Computed values

- Ba3SrNb2O9 in P-3m1: PBE0@PBE calculated widest gap in the density of states around EF 5.574 eV, calculated energy gap between occupied and unoccupied states 5.574 eV
- GaAlO3 in R32, Co substituting for Ga, 25% Co: optB88-vdW calculated widest gap in the density of states around EF 1.623 eV, calculated energy gap between occupied and unoccupied states 1.623 eV [measured: GaAlO3 (alloy, R-3c): band gap = 6.45 eV (film, XPS energy-loss onset)]
- ScGe2SbTe5 in P3m1, neutral Sb-on-Sc antisite, 36-atom cell: rev-vdW-DF2 calculated widest gap in the density of states around EF 0.450 eV, calculated energy gap between occupied and unoccupied states 0.450 eV
- Ba2PbTiO6 in P4mm, neutral Pb-on-Ba antisite, 40-atom cell: HSE calculated widest gap in the density of states around EF 2.306 eV, calculated energy gap between occupied and unoccupied states 2.306 eV